DFT results

Experimentally, Fe (Im-3m) has a bulk modulus of 160 GPa (approximate).
Task: estimate the rev-vdW-DF2 result for bcc Fe in Im-3m.
Answer: bulk modulus K 208 GPa

Experimentally, ZrGeO4 (I41/a) has a bulk modulus of 238 GPa (high-pressure angle-dispersive powder X-ray diffraction).
Q: What does DFT (PBE) give for ZrGeO4 (zirconium germanate) in I-4m2?
A: The bulk modulus K is 160 GPa.

Task: estimate the rev-vdW-DF2 result for PdSeS in Pca21.
Answer: bulk modulus K 42 GPa

Task: estimate the DFT (r2SCAN) result for B2 WMo in Pm-3m.
Answer: bulk modulus K 298 GPa

Task: estimate the SevenNet-0 (machine-learned potential) result for ordered In0.5Al1.5O3 in Cm.
Answer: bulk modulus K 154 GPa

Task: estimate the PET-MAD-S 1.6 (machine-learned potential) result for WSe3 (tungsten triselenide) in P6/mmm.
Answer: bulk modulus K 71 GPa

Q: What does PET-OMat-S (machine-learned potential) give for La3Ni2 in R-3?
A: The bulk modulus K is 43 GPa.

Q: What does PET-MAD-S 1.6 (machine-learned potential) give for ordered Mg0.2Hg0.8S in I-4?
A: The bulk modulus K is 55 GPa.

When unstrained HgTe (zincblende, F-43m) is measured, the bulk modulus is 43 GPa.
Task: estimate the DFT (LDA) result for wurtzite mercury telluride (in the CdTe lattice).
Answer: bulk modulus K 50 GPa

Q: What does DFT (PBEsol) give for ordered Mg0.25Cd0.5Zn0.25O in R3m?
A: The bulk modulus K is 113 GPa.

Q: What does MACE-MPA-0 (machine-learned potential) give for NdGaGe in P-6m2 (remark: not the ground state)?
A: The bulk modulus K is 71 GPa.

Task: estimate the DFT (PBEsol) result for L12 Pt3Ag.
Answer: bulk modulus K 242 GPa